Relaxed structures from a DFT study of Pt on C's site in Si2CN4 (Aea2)

They can include metastable forms and reference structures, such as a clean host or a free molecule. Learned potentials proposed many of the starting structures, and made any amorphous part.

A periodic cell (C11N48PtSi24, charge -3, atomic moments summing to 0.8 μB), relaxed in r2SCAN with forces of up to 0.19 eV/Å left:
84
Lattice="10.9346 0 0 5.4673 -6.963 -7.2743 5.4673 6.963 -7.2743" pbc="T T T"
C 16.446 -0.042 -14.319
Pt 10.377 0.282 -13.44
C 19.684 -0.026 -12.281
N 19.196 -1.176 -11.885
N 19.272 1.151 -11.874
N 14.001 -1.207 -11.749
C 13.714 -0.028 -11.655
N 13.492 1.142 -11.478
Si 14.162 3.987 -9.818
Si 13.12 -4.245 -9.74
Si 7.725 -4.1 -9.664
Si 15.884 -2.939 -9.685
Si 10.446 -2.796 -9.745
Si 16.931 2.723 -9.722
Si 11.418 2.836 -9.723
Si 8.697 4.177 -9.711
N 10.989 -1.203 -9.536
C 10.968 0.007 -9.54
N 10.97 1.211 -9.456
N 16.219 -1.296 -9.429
C 16.466 -0.112 -9.446
N 16.713 1.066 -9.379
N 11.616 -3.836 -8.979
N 14.362 -3.319 -8.968
N 8.923 -3.054 -8.962
N 7.481 3.218 -8.959
N 15.65 3.623 -9.005
N 17.118 -3.861 -8.901
N 12.928 3.129 -8.945
N 10.205 3.793 -8.935
Si 15.773 4.227 -7.356
N 15.754 5.88 -7.448
Si 11.483 -4.183 -7.292
Si 14.17 -2.899 -7.306
Si 8.867 -2.592 -7.29
Si 13.115 2.754 -7.281
Si 7.631 2.935 -7.274
Si 10.417 4.12 -7.26
Si 6.14 -3.965 -7.156
N 13.626 -1.296 -7.179
N 8.94 -0.886 -7.213
C 13.545 -0.094 -7.143
C 8.44 0.206 -7.105
N 13.444 1.104 -7.06
N 11.025 -5.8 -7.036
N 10.921 5.716 -7.012
N 7.968 1.307 -6.941
N 10.316 -3.177 -6.551
N 6.135 3.324 -6.554
N 12.999 -3.889 -6.544
N 7.542 -3.208 -6.49
N 15.69 -3.065 -6.545
N 11.584 3.077 -6.518
N 14.336 3.652 -6.517
N 8.886 3.856 -6.515
N 6.401 -5.321 -6.193
Si 7.458 -4.346 -5.051
Si 13.22 -4.305 -4.855
Si 5.976 2.886 -4.912
Si 14.164 4.201 -4.879
Si 10.383 -2.982 -4.838
Si 4.882 -2.769 -4.843
Si 11.5 2.708 -4.83
Si 8.758 4.138 -4.817
C 5.392 0.062 -4.679
N 5.615 1.243 -4.746
N 5.155 -1.114 -4.564
C 10.984 -0.144 -4.571
N 11.2 1.051 -4.583
N 10.776 -1.331 -4.51
N 8.865 -3.395 -4.184
N 11.643 -3.952 -4.136
N 6.126 -3.661 -4.065
N 3.356 -3.119 -4.11
N 7.499 3.174 -4.125
N 12.987 3.155 -4.077
N 10.248 3.633 -4.082
N 4.761 3.782 -4.117
N 8.246 -1.322 -2.451
C 8.124 -0.131 -2.365
N 7.958 1.07 -2.274
N 2.891 -1.149 -2.127
C 2.815 0.056 -2.149
N 2.777 1.263 -2.126

A periodic cell (C11N48PtSi24, charge -1, atomic moments summing to 0.8 μB), relaxed in r2SCAN with forces of up to 0.19 eV/Å left:
84
Lattice="10.9346 0 0 5.4673 -6.963 -7.2743 5.4673 6.963 -7.2743" pbc="T T T"
C 16.39 -0.014 -14.334
Pt 10.896 -0.131 -13.908
C 13.696 0.013 -11.874
C 19.067 -0.043 -11.856
N 18.868 1.144 -11.852
N 13.928 -1.168 -11.834
N 19.227 -1.238 -11.774
N 13.499 1.203 -11.831
Si 7.648 -4.173 -9.695
Si 13.158 -4.136 -9.689
Si 10.399 -2.842 -9.705
Si 15.86 -2.817 -9.715
Si 11.449 2.82 -9.711
Si 16.918 2.799 -9.723
Si 8.69 4.105 -9.688
Si 14.199 4.144 -9.702
N 16.223 -1.199 -9.462
C 10.93 -0.013 -9.492
C 16.384 -0.009 -9.504
N 11.134 1.175 -9.466
N 16.542 1.181 -9.482
N 10.726 -1.202 -9.448
N 17.092 -3.733 -8.951
N 8.894 -3.232 -8.952
N 12.954 3.211 -8.954
N 15.682 3.715 -8.957
N 11.635 -3.783 -8.946
N 14.353 -3.142 -8.942
N 7.49 3.117 -8.946
N 10.212 3.75 -8.944
Si 11.485 -4.158 -7.277
Si 5.898 -3.993 -7.256
Si 8.725 -2.87 -7.28
Si 14.166 -2.736 -7.274
Si 7.664 2.735 -7.268
Si 13.147 2.871 -7.278
Si 15.975 4.007 -7.268
Si 10.365 4.125 -7.274
N 13.563 -1.161 -7.103
C 8.291 -0.048 -7.085
C 13.566 0.045 -7.083
N 8.259 1.154 -7.107
N 6.151 5.259 -7.077
N 11.128 -5.79 -7.023
N 8.345 -1.251 -7.008
N 13.546 1.249 -7.007
N 10.716 5.762 -7.043
N 15.995 -5.377 -6.873
N 7.474 -3.795 -6.538
N 12.996 -3.781 -6.526
N 10.241 -3.22 -6.529
N 15.721 -2.839 -6.526
N 6.102 2.798 -6.512
N 11.623 3.2 -6.527
N 8.859 3.749 -6.518
N 14.384 3.818 -6.535
Si 13.125 -4.182 -4.86
Si 7.634 -4.149 -4.864
Si 10.381 -2.838 -4.858
Si 11.469 2.81 -4.857
Si 14.211 4.133 -4.85
Si 8.727 4.154 -4.856
Si 4.896 -2.764 -4.814
Si 6.009 2.739 -4.804
C 10.92 -0.013 -4.651
N 10.753 -1.207 -4.622
N 11.084 1.18 -4.63
N 5.187 -1.176 -4.329
C 5.451 -0.004 -4.343
N 5.713 1.168 -4.255
N 6.132 -3.757 -4.109
N 11.61 -3.79 -4.118
N 3.397 -3.227 -4.092
N 8.861 -3.177 -4.11
N 12.991 3.134 -4.11
N 7.515 3.2 -4.089
N 4.786 3.751 -4.105
N 10.245 3.766 -4.108
N 2.847 -1.23 -2.187
N 8.392 -1.182 -2.185
C 2.661 -0.041 -2.183
C 8.249 0.015 -2.194
N 8.097 1.21 -2.164
N 2.486 1.153 -2.139

A periodic cell (C23N96PtSi48, charge -1, atomic moments summing to 0.8 μB), relaxed in r2SCAN with forces of up to 0.13 eV/Å left:
168
Lattice="0 -13.9259 0 0 0 -14.5487 10.9346 -6.963 -7.2743" pbc="T T T"
N 10.514 -19.262 -21.409
N 10.262 -16.717 -21.078
Pt 10.901 -7.049 -21.127
Si 7.668 -18.095 -19.399
Si 10.372 -16.66 -19.367
Si 8.765 -9.772 -19.414
N 8.314 -8.184 -19.055
C 8.152 -6.99 -19.122
N 7.946 -5.803 -19.099
C 10.928 -13.914 -18.873
N 10.661 -15.086 -18.839
N 7.538 -10.765 -18.669
N 10.265 -10.171 -18.661
N 8.873 -17.128 -18.643
Si 8.713 -16.763 -16.971
Si 7.684 -11.12 -16.992
Si 4.941 -9.798 -16.975
Si 10.416 -9.783 -16.993
Si 5.987 -4.156 -16.976
N 8.311 -15.145 -16.689
C 8.177 -13.947 -16.732
N 8.037 -12.75 -16.71
N 5.292 -8.17 -16.696
N 10.768 -8.151 -16.73
C 5.453 -6.975 -16.738
N 5.611 -5.781 -16.717
N 7.498 -17.731 -16.219
N 10.229 -17.115 -16.22
N 6.168 -10.761 -16.234
N 3.433 -10.17 -16.228
N 8.904 -10.162 -16.233
N 4.774 -3.191 -16.218
Si 10.392 -16.748 -14.55
Si 6.005 -11.126 -14.558
Si 3.261 -9.809 -14.555
Si 8.736 -9.795 -14.56
Si 7.659 -18.082 -14.545
Si 4.918 -16.764 -14.541
Si 0.431 -10.922 -14.524
Si 2.22 -4.207 -14.544
C 2.861 -6.981 -14.363
N 2.843 -5.778 -14.388
N 5.316 -15.142 -14.282
N 10.759 -15.118 -14.295
C 5.478 -13.949 -14.32
N 5.651 -12.755 -14.3
N 2.906 -8.184 -14.284
N 8.358 -8.169 -14.303
C 8.198 -6.974 -14.319
N 8.039 -5.78 -14.274
N 0.64 -1.678 -14.305
N 6.146 -17.727 -13.793
N 8.877 -17.108 -13.801
N 7.516 -10.758 -13.803
N 2.013 -10.729 -13.811
N 4.777 -10.175 -13.806
N 10.25 -10.15 -13.804
N 0.655 -4.166 -13.796
N 3.404 -3.183 -13.79
Si 8.72 -16.751 -12.126
Si 2.168 -11.098 -12.142
Si 7.67 -11.104 -12.122
Si 4.924 -9.793 -12.135
Si 10.407 -9.785 -12.129
Si 0.557 -4.216 -12.088
Si 5.995 -4.152 -12.114
Si 3.27 -2.785 -12.125
N 8.351 -15.122 -11.875
C 2.771 -13.893 -11.864
C 8.196 -13.927 -11.895
N 8.041 -12.732 -11.857
N 5.317 -8.169 -11.886
N 10.774 -8.157 -11.877
C 5.475 -6.974 -11.895
C 10.932 -6.963 -11.899
N 3.002 -15.075 -11.817
N 2.581 -12.702 -11.825
N 5.637 -5.78 -11.845
N 0.26 -5.779 -11.524
N 7.51 -17.714 -11.368
N 10.236 -17.108 -11.384
N 0.672 -10.691 -11.385
N 6.149 -10.749 -11.378
N 3.407 -10.131 -11.389
N 8.892 -10.141 -11.379
N 2.062 -3.753 -11.371
N 4.786 -3.177 -11.372
Si 7.68 -18.069 -9.686
Si 4.95 -16.735 -9.701
Si 10.385 -16.733 -9.713
Si 0.521 -11.094 -9.72
Si 5.996 -11.094 -9.698
Si 3.255 -9.766 -9.715
Si 8.753 -9.783 -9.693
Si 2.223 -4.121 -9.701
N 10.731 -15.108 -9.485
C 0 -13.92 -9.502
C 5.488 -13.917 -9.459
C 10.933 -13.924 -9.519
N 0.166 -12.726 -9.471
N 8.406 -8.15 -9.451
C 8.236 -6.957 -9.463
C 2.76 -6.938 -9.462
N 5.335 -15.112 -9.44
N 5.644 -12.722 -9.415
N 2.895 -8.136 -9.443
N 8.049 -5.766 -9.439
N 2.634 -5.739 -9.418
N 2.033 -10.724 -8.956
N 7.503 -10.717 -8.955
N 10.238 -10.217 -8.956
N 4.769 -10.128 -8.957
N 6.161 -17.704 -8.944
N 8.88 -17.078 -8.943
N 0.706 -3.769 -8.95
N 3.437 -3.155 -8.945
Si 8.7 -16.655 -7.273
Si 2.199 -11.096 -7.284
Si 7.693 -11.057 -7.279
Si 10.523 -9.925 -7.266
Si 4.934 -9.765 -7.28
Si 0.545 -4.14 -7.281
Si 6.018 -4.128 -7.266
Si 3.278 -2.808 -7.272
N 8.074 -15.088 -7.116
C 8.085 -13.883 -7.085
C -0.001 -6.962 -7.052
N 2.897 -15.111 -6.996
C 2.735 -13.918 -7.043
N 2.571 -12.723 -7.03
N 8.072 -12.68 -7.001
N 5.282 -8.135 -7.022
C 5.46 -6.942 -7.04
N 0.174 -5.77 -7.024
N 5.628 -5.75 -7
N 7.535 -17.699 -6.518
N 0.688 -10.737 -6.524
N 6.17 -10.711 -6.533
N 3.423 -10.139 -6.525
N 8.934 -10.113 -6.542
N 2.061 -3.785 -6.531
N 4.791 -3.165 -6.52
Si 6.018 -11.098 -4.864
Si 2.216 -4.144 -4.856
Si 4.941 -16.74 -4.84
Si 0.529 -11.106 -4.849
Si 3.266 -9.793 -4.844
N 5.301 -15.111 -4.576
C 5.462 -13.918 -4.627
N 0.154 -12.732 -4.599
N 5.62 -12.723 -4.622
N 2.892 -8.166 -4.58
C 2.736 -6.971 -4.622
N 2.579 -5.776 -4.607
N 6.152 -17.712 -4.098
N 2.044 -10.756 -4.095
N 4.789 -10.146 -4.105
N 0.702 -3.779 -4.116
N 3.427 -3.184 -4.096
Si 2.178 -11.109 -2.406
Si 0.549 -4.149 -2.442
Si 3.257 -2.823 -2.415
N 2.909 -15.117 -2.194
C 2.699 -13.932 -2.184
N 0.201 -5.778 -2.228
N 2.507 -12.742 -2.141
N 0.687 -10.673 -1.671
N 2.054 -3.81 -1.675

A periodic cell (C11N48PtSi24, charge -1, atomic moments summing to 0.8 μB), relaxed in r2SCAN with forces of up to 0.13 eV/Å left:
84
Lattice="10.9346 0 0 5.4673 -6.963 -7.2743 5.4673 6.963 -7.2743" pbc="T T T"
C 16.41 -0.022 -14.352
Pt 10.974 0.066 -13.867
N 13.937 -1.161 -11.86
C 19.096 -0.06 -11.879
C 13.728 0.025 -11.878
N 18.84 1.116 -11.887
N 19.312 -1.246 -11.783
N 13.565 1.22 -11.81
Si 7.658 -4.174 -9.709
Si 13.179 -4.135 -9.701
Si 10.417 -2.859 -9.726
Si 15.877 -2.821 -9.733
Si 11.462 2.809 -9.723
Si 16.932 2.795 -9.727
Si 8.702 4.101 -9.704
Si 14.213 4.146 -9.705
N 10.745 -1.214 -9.495
N 16.233 -1.198 -9.508
C 10.944 -0.025 -9.525
C 16.409 -0.011 -9.513
N 11.145 1.165 -9.486
N 16.585 1.176 -9.455
N 11.653 -3.79 -8.96
N 17.112 -3.724 -8.961
N 8.911 -3.243 -8.967
N 14.371 -3.139 -8.956
N 12.966 3.203 -8.966
N 10.223 3.743 -8.962
N 15.7 3.706 -8.959
N 7.5 3.127 -8.95
Si 11.497 -4.163 -7.291
Si 5.89 -4.005 -7.272
Si 8.728 -2.89 -7.295
Si 14.185 -2.753 -7.28
Si 7.693 2.712 -7.285
Si 13.138 2.843 -7.293
Si 15.961 3.953 -7.263
Si 10.376 4.122 -7.293
N 13.56 -1.182 -7.127
C 8.317 -0.064 -7.109
C 13.561 0.022 -7.103
N 8.314 1.142 -7.139
N 10.739 5.753 -7.052
N 11.147 -5.798 -7.05
N 15.791 -5.293 -7.018
N 8.344 -1.266 -7.025
N 13.538 1.226 -7.025
N 5.887 5.322 -6.879
N 7.478 -3.817 -6.547
N 13.003 -3.786 -6.533
N 10.246 -3.234 -6.54
N 15.75 -2.806 -6.529
N 6.133 2.786 -6.536
N 11.619 3.185 -6.542
N 8.862 3.76 -6.538
N 14.381 3.773 -6.543
Si 13.133 -4.197 -4.873
Si 7.649 -4.147 -4.869
Si 10.396 -2.841 -4.87
Si 11.474 2.804 -4.869
Si 14.231 4.108 -4.863
Si 8.735 4.159 -4.872
Si 4.906 -2.765 -4.819
Si 6.04 2.72 -4.823
C 10.94 -0.019 -4.66
N 10.79 -1.215 -4.643
N 11.09 1.176 -4.628
N 5.162 -1.189 -4.272
C 5.479 -0.03 -4.343
N 5.8 1.129 -4.313
N 6.142 -3.761 -4.119
N 11.618 -3.803 -4.124
N 3.41 -3.252 -4.101
N 8.872 -3.157 -4.121
N 12.996 3.133 -4.123
N 7.531 3.207 -4.101
N 4.797 3.7 -4.118
N 10.25 3.765 -4.128
N 2.837 -1.239 -2.197
N 8.422 -1.182 -2.152
C 2.667 -0.046 -2.203
C 8.275 0.016 -2.195
N 2.503 1.148 -2.169
N 8.12 1.21 -2.2

A periodic cell (C23N96PtSi48, charge -1, atomic moments summing to 0.8 μB), relaxed in r2SCAN:
168
Lattice="0 -13.9259 0 0 0 -14.5487 10.9346 -6.963 -7.2743" pbc="T T T"
N 10.272 -16.708 -21.069
Si 7.662 -18.11 -19.402
Si 10.369 -16.666 -19.361
Si 8.767 -9.795 -19.409
N 8.364 -8.192 -19.068
C 8.162 -7.003 -19.132
N 7.917 -5.824 -19.11
N 10.632 -15.096 -18.8
N 7.528 -10.763 -18.659
N 10.261 -10.211 -18.655
N 8.871 -17.149 -18.644
Si 8.71 -16.773 -16.975
Si 7.679 -11.126 -16.985
Si 4.939 -9.792 -16.972
Si 10.416 -9.798 -16.994
Si 5.982 -4.152 -16.974
N 10.772 -8.164 -16.752
N 8.3 -15.154 -16.696
C 8.171 -13.956 -16.735
N 8.032 -12.758 -16.709
N 5.293 -8.165 -16.694
C 5.446 -6.969 -16.734
N 5.596 -5.774 -16.711
N 7.496 -17.737 -16.22
N 10.227 -17.124 -16.222
N 6.165 -10.757 -16.229
N 3.432 -10.163 -16.227
N 8.904 -10.168 -16.23
N 4.773 -3.179 -16.218
Si 10.388 -16.751 -14.555
Si 6 -11.117 -14.551
Si 3.244 -9.816 -14.552
Si 8.737 -9.793 -14.559
Si 7.653 -18.081 -14.546
Si 4.917 -16.753 -14.54
Si 0.412 -10.94 -14.538
Si 2.234 -4.219 -14.547
C 2.86 -6.988 -14.365
N 2.871 -5.783 -14.399
N 5.316 -15.132 -14.276
N 10.758 -15.12 -14.302
C 5.477 -13.939 -14.312
N 5.649 -12.746 -14.289
N 2.877 -8.19 -14.278
N 8.368 -8.164 -14.309
C 8.201 -6.97 -14.319
N 8.036 -5.777 -14.269
N 0.423 -1.622 -14.125
N 6.141 -17.721 -13.793
N 8.872 -17.105 -13.806
Pt 0.024 -13.842 -13.833
N 1.999 -10.751 -13.814
N 7.512 -10.745 -13.797
N 4.766 -10.17 -13.804
N 10.247 -10.151 -13.798
N 0.672 -4.167 -13.801
N 3.398 -3.173 -13.792
Si 8.719 -16.742 -12.132
Si 2.169 -11.099 -12.14
Si 7.667 -11.093 -12.116
Si 4.917 -9.784 -12.134
Si 10.404 -9.78 -12.123
Si 0.569 -4.228 -12.09
Si 5.992 -4.144 -12.113
Si 3.269 -2.779 -12.124
N 8.353 -15.11 -11.886
C 2.785 -13.884 -11.851
C 8.197 -13.915 -11.897
N 8.044 -12.72 -11.852
N 5.321 -8.161 -11.889
N 10.778 -8.154 -11.875
C 5.475 -6.965 -11.895
N 2.999 -15.068 -11.821
N 2.617 -12.69 -11.792
N 5.633 -5.772 -11.843
C 0.007 -6.972 -11.598
N 0.318 -5.81 -11.563
N 7.507 -17.701 -11.371
N 10.232 -17.106 -11.39
N 0.67 -10.7 -11.386
N 6.144 -10.739 -11.377
N 3.397 -10.112 -11.389
N 8.89 -10.13 -11.367
N 2.062 -3.744 -11.367
N 4.783 -3.17 -11.37
Si 7.679 -18.062 -9.69
Si 4.949 -16.729 -9.698
Si 10.381 -16.726 -9.719
Si 0.519 -11.104 -9.721
Si 5.993 -11.089 -9.698
Si 3.249 -9.762 -9.713
Si 8.752 -9.775 -9.678
Si 2.225 -4.118 -9.698
N 10.716 -15.094 -9.514
C 5.485 -13.912 -9.458
C 10.932 -13.913 -9.517
N 0.168 -12.738 -9.474
C 8.236 -6.952 -9.458
C 2.761 -6.935 -9.455
N 8.04 -5.764 -9.467
C 0.002 -0.007 -9.514
N 5.331 -15.106 -9.437
N 5.642 -12.717 -9.416
N 2.89 -8.134 -9.421
N 8.413 -8.144 -9.416
N 2.641 -5.735 -9.422
N 2.03 -10.727 -8.958
N 7.501 -10.719 -8.951
N 4.766 -10.125 -8.957
N 6.161 -17.7 -8.944
N 8.879 -17.072 -8.948
N 10.244 -10.206 -8.942
N 0.708 -3.775 -8.944
N 3.436 -3.15 -8.943
Si 8.707 -16.672 -7.27
Si 2.197 -11.094 -7.285
Si 7.675 -11.078 -7.277
Si 4.929 -9.763 -7.28
Si 0.543 -4.141 -7.274
Si 6.015 -4.127 -7.267
Si 3.276 -2.804 -7.269
Si 10.502 -9.959 -7.246
N 8.069 -15.108 -7.114
C 8.068 -13.904 -7.086
C 0 -6.965 -7.052
N 10.321 -19.2 -7.012
N 2.894 -15.108 -6.992
C 2.734 -13.914 -7.04
N 2.572 -12.72 -7.028
N 8.043 -12.701 -7.005
N 5.287 -8.136 -7.016
C 5.457 -6.942 -7.042
N 0.177 -5.772 -7.018
N 5.616 -5.749 -7.01
N 7.531 -17.706 -6.517
N 0.684 -10.74 -6.529
N 6.157 -10.716 -6.529
N 8.92 -10.153 -6.533
N 3.417 -10.131 -6.527
N 2.059 -3.78 -6.526
N 4.789 -3.162 -6.518
Si 0.527 -11.101 -4.853
Si 6.01 -11.097 -4.858
Si 4.941 -16.738 -4.84
Si 3.264 -9.784 -4.846
Si 2.213 -4.136 -4.849
N 5.301 -15.11 -4.571
C 0 -13.922 -4.624
C 5.458 -13.916 -4.619
N 0.157 -12.728 -4.599
N 5.612 -12.72 -4.609
N 2.893 -8.156 -4.58
C 2.737 -6.961 -4.617
N 2.58 -5.766 -4.597
N 6.148 -17.714 -4.097
N 2.041 -10.746 -4.102
N 4.785 -10.14 -4.103
N 0.698 -3.775 -4.108
N 3.424 -3.172 -4.094
Si 2.178 -11.094 -2.413
Si 0.549 -4.143 -2.434
Si 3.257 -2.808 -2.413
N 2.897 -15.107 -2.179
C 2.695 -13.919 -2.186
N 2.51 -12.728 -2.158
N 0.213 -5.769 -2.195
N 0.694 -10.65 -1.678
N 2.052 -3.79 -1.667

A periodic cell (C11N48PtSi24, charge +2), relaxed in HSE06 with forces of up to 0.11 eV/Å left:
84
Lattice="10.9346 0 0 5.4673 -6.963 -7.2743 5.4673 6.963 -7.2743" pbc="T T T"
C 16.408 -0.015 -14.319
N 13.486 1.182 -12.002
C 19.119 -0.054 -11.866
C 13.652 -0.003 -11.928
N 19.021 1.141 -11.877
N 19.217 -1.251 -11.806
N 13.803 -1.189 -11.83
Si 7.634 -4.158 -9.671
Si 13.147 -4.177 -9.681
Si 10.418 -2.854 -9.685
Si 15.782 -2.72 -9.733
Si 11.472 2.766 -9.689
Si 16.983 2.806 -9.704
Si 8.788 4.098 -9.703
Si 14.186 4.123 -9.687
N 10.669 -1.217 -9.394
N 16.048 -1.101 -9.422
C 10.908 -0.042 -9.444
C 16.432 0.034 -9.43
N 11.139 1.134 -9.444
N 16.819 1.164 -9.376
N 11.638 -3.804 -8.933
N 17.107 -3.567 -8.941
N 8.922 -3.334 -8.927
N 14.349 -3.191 -8.924
N 12.969 3.167 -8.934
N 7.501 3.318 -8.911
N 10.257 3.736 -8.924
N 15.689 3.66 -8.941
N 16.251 -5.244 -7.857
Si 11.468 -4.172 -7.259
Si 8.776 -2.809 -7.281
Si 14.123 -2.772 -7.264
Si 7.714 2.822 -7.265
Si 13.126 2.805 -7.26
Si 15.859 3.935 -7.272
Si 10.427 4.133 -7.251
N 5.611 5.572 -7.331
Si 5.994 -3.74 -7.242
N 8.365 -1.182 -7.161
N 13.598 -1.191 -7.061
C 8.26 0.013 -7.15
N 8.151 1.206 -7.109
N 11.048 -5.784 -7.005
C 13.585 0.007 -7.048
N 13.566 1.204 -6.981
N 10.816 5.756 -7.044
N 12.995 -3.831 -6.517
N 7.498 -3.69 -6.494
N 10.257 -3.182 -6.508
N 15.673 -2.958 -6.465
N 6.179 3.096 -6.488
N 11.627 3.156 -6.493
N 8.895 3.813 -6.513
N 14.357 3.778 -6.504
Si 13.145 -4.2 -4.849
Si 7.664 -4.139 -4.832
Si 4.932 -2.771 -4.763
Si 10.416 -2.833 -4.831
Si 6.017 2.791 -4.797
Si 11.447 2.782 -4.828
Si 14.194 4.11 -4.817
Si 8.725 4.156 -4.84
C 10.902 -0.018 -4.582
N 11.007 1.178 -4.552
N 10.802 -1.212 -4.536
C 5.478 -0.001 -4.47
N 5.622 1.185 -4.491
N 5.323 -1.187 -4.377
N 6.141 -3.81 -4.094
N 11.633 -3.821 -4.098
N 3.415 -3.211 -4.086
N 8.892 -3.191 -4.086
N 13.001 3.064 -4.075
N 7.531 3.166 -4.081
N 4.787 3.777 -4.09
N 10.254 3.808 -4.1
N 3.122 -1.105 -2.306
C 2.676 -0.03 -2.185
C 8.234 -0.028 -2.16
N 8.022 1.149 -2.174
N 8.474 -1.204 -2.084
N 2.054 1.043 -1.92
Pt 0.632 0.139 -0.654

A periodic cell (C11N48PtSi24), relaxed in HSE06 with forces of up to 0.17 eV/Å left:
84
Lattice="10.9346 0 0 5.4673 -6.963 -7.2743 5.4673 6.963 -7.2743" pbc="T T T"
C 16.402 -0.002 -14.349
Pt 10.935 -0.002 -13.961
N 19.252 -1.311 -11.987
N 13.556 1.309 -11.992
C 19.111 -0.12 -11.932
C 13.694 0.118 -11.935
N 13.841 -1.072 -11.835
N 18.96 1.069 -11.833
Si 10.457 -2.842 -9.753
Si 11.414 2.838 -9.755
Si 13.168 -4.188 -9.713
Si 7.669 -4.099 -9.668
Si 15.819 -2.743 -9.714
Si 16.984 2.748 -9.714
Si 14.198 4.103 -9.668
Si 8.703 4.191 -9.714
N 10.837 -1.199 -9.607
C 10.936 -0.002 -9.625
N 11.034 1.194 -9.608
N 15.91 -1.087 -9.413
C 16.402 0.003 -9.438
N 16.893 1.094 -9.403
N 11.66 -3.798 -8.954
N 8.955 -3.172 -8.966
N 12.915 3.171 -8.968
N 10.208 3.791 -8.957
N 17.145 -3.519 -8.946
N 14.381 -3.262 -8.931
N 7.486 3.272 -8.931
N 15.657 3.525 -8.946
Si 11.487 -4.175 -7.28
Si 6.049 -3.699 -7.263
Si 14.133 -2.841 -7.283
Si 8.868 -2.707 -7.309
Si 13.002 2.707 -7.311
Si 7.734 2.841 -7.287
Si 15.82 3.698 -7.262
Si 10.382 4.17 -7.283
C 13.358 -0.132 -7.152
C 8.513 0.131 -7.157
N 13.233 1.054 -7.165
N 13.438 -1.324 -7.101
N 8.638 -1.055 -7.15
N 8.433 1.324 -7.126
N 10.883 5.764 -7.056
N 10.985 -5.768 -7.047
N 5.688 -5.291 -6.835
N 5.248 5.288 -6.827
N 13.029 -3.933 -6.528
N 7.556 -3.46 -6.504
N 10.324 -3.154 -6.512
N 15.685 -2.857 -6.522
N 6.183 2.852 -6.523
N 11.546 3.152 -6.513
N 14.313 3.458 -6.504
N 8.841 3.929 -6.53
Si 7.679 -4.018 -4.88
Si 14.191 4.016 -4.88
Si 13.145 -4.263 -4.845
Si 10.45 -2.81 -4.826
Si 4.869 -2.735 -4.812
Si 6.067 2.736 -4.811
Si 11.418 2.813 -4.826
Si 8.723 4.261 -4.848
C 10.934 0.002 -4.561
N 10.895 -1.199 -4.538
N 10.971 1.203 -4.533
N 5.083 -1.129 -4.369
C 5.47 0.002 -4.398
N 5.856 1.132 -4.354
N 11.625 -3.855 -4.11
N 6.154 -3.674 -4.134
N 3.39 -3.245 -4.096
N 8.913 -3.114 -4.084
N 12.956 3.115 -4.085
N 7.545 3.245 -4.095
N 4.78 3.674 -4.133
N 10.242 3.858 -4.11
N 2.889 -1.126 -2.241
C 2.666 0.049 -2.163
C 8.27 -0.045 -2.163
N 8.062 1.133 -2.243
N 8.481 -1.224 -2.04
N 2.439 1.225 -2.042

A periodic cell (C11N48PtSi24, charge -2, net moment 2 μB), relaxed in HSE06 with forces of up to 0.31 eV/Å left:
84
Lattice="10.9346 0 0 5.4673 -6.963 -7.2743 5.4673 6.963 -7.2743" pbc="T T T"
C 16.409 0.038 -14.336
Pt 10.566 -0.221 -13.996
N 13.588 1.3 -11.959
C 13.697 0.108 -11.929
N 13.835 -1.083 -11.831
N 18.857 1.137 -11.744
C 19.099 -0.05 -11.637
N 19.295 -1.215 -11.457
Si 7.748 -3.995 -9.758
Si 11.434 2.823 -9.755
Si 13.201 -4.162 -9.704
Si 10.488 -2.812 -9.741
Si 15.905 -2.733 -9.694
N 10.896 1.215 -9.692
Si 16.955 2.895 -9.668
Si 8.758 4.24 -9.727
C 10.926 0.014 -9.632
Si 14.161 4.106 -9.647
N 10.954 -1.183 -9.531
N 16.064 -1.068 -9.403
C 16.396 0.084 -9.418
N 16.713 1.24 -9.375
N 17.199 -3.586 -8.967
N 12.954 3.051 -8.961
N 10.261 3.829 -8.962
N 11.698 -3.771 -8.933
N 14.425 -3.228 -8.938
N 8.992 -3.104 -8.938
N 7.52 3.334 -8.944
N 15.673 3.755 -8.9
N 12.701 0.796 -7.365
Si 11.5 -4.13 -7.26
Si 6.122 -4.035 -7.297
Si 14.235 -2.907 -7.259
Si 8.853 -2.676 -7.286
Si 13.005 2.483 -7.301
Si 7.712 2.952 -7.282
Si 10.444 4.186 -7.285
C 13.262 -0.25 -7.182
Si 15.632 3.754 -7.165
N 5.958 -5.655 -7.07
N 8.606 -1.015 -7.099
C 8.409 0.166 -7.124
N 8.237 1.35 -7.107
N 10.97 -5.724 -7.031
N 13.788 -1.305 -6.961
N 10.9 5.804 -7.047
N 13.032 -3.898 -6.505
N 7.59 -3.524 -6.513
N 10.344 -3.084 -6.505
N 15.767 -3.133 -6.541
N 6.205 3.149 -6.517
N 11.602 3.175 -6.53
N 8.907 3.942 -6.526
N 14.385 2.821 -6.425
N 15.074 5.127 -6.362
Si 14.337 4.207 -5.037
Si 7.72 -4.026 -4.884
Si 4.944 -2.793 -4.874
Si 13.158 -4.213 -4.807
Si 10.452 -2.736 -4.815
Si 6.081 2.807 -4.837
Si 11.511 2.916 -4.83
Si 8.762 4.259 -4.838
N 5.204 -1.148 -4.598
C 5.547 0 -4.611
C 10.954 0.095 -4.557
N 5.907 1.14 -4.572
N 10.821 -1.102 -4.547
N 11.081 1.286 -4.517
N 6.208 -3.687 -4.12
N 11.652 -3.723 -4.071
N 3.45 -3.201 -4.104
N 8.936 -3.111 -4.068
N 7.588 3.235 -4.092
N 13.019 3.292 -4.143
N 4.82 3.672 -4.08
N 10.287 3.912 -4.105
N 2.993 -1.069 -2.27
C 2.799 0.121 -2.276
N 2.627 1.306 -2.255
N 8.21 -1.245 -2.152
C 8.153 -0.046 -2.197
N 8.058 1.151 -2.223
